Calculated properties

We ran r2SCAN+rVV10 on the (100) surface plane of orthorhombic Hf3CoGe2 [Pnma] (5.3 Å film) and found that its calculated VBM–CBM gap is 0.00 eV.

We ran HSE12s on monoclinic Ga2Se5 [C2/m] and found that its calculated VBM–CBM gap is 1.97 eV.

As measured, MoWS2Se2 (alloy, P63/mmc) has an optical gap of 1.74 eV (nanostructure, UV-Vis absorbance). When monoclinic MoWS2Se2 [P2/m] is calculated with HSE06+D3, the calculated VBM–CBM gap is 1.51 eV.

When the (0001) surface plane of rhombohedral Ti3W4 [R-3m] (19.0 Å film) is calculated with DFT (LDA), the calculated VBM–CBM gap is 0.00 eV.

We ran hybrid DFT (HSE06) on the (11-20) surface plane of hexagonal Ta4C2SbAs [P-6m2] (5.0 Å film) and found that its calculated VBM–CBM gap is 0.00 eV.

When tetragonal silver tetrabromomercurate (Ag2HgBr4) [I-4] is calculated with PBEsol0, the calculated VBM–CBM gap is 3.02 eV.

We ran r2SCAN+rVV10 on triclinic Cu2Mo2O7 [P-1] and found that its calculated VBM–CBM gap is 0.60 eV.

We ran rev-vdW-DF2 on a slab cut parallel to the (110) plane of Zr2NbIn (about 12 Å thick, with Al for the outermost In) and found that its calculated VBM–CBM gap is 0.00 eV.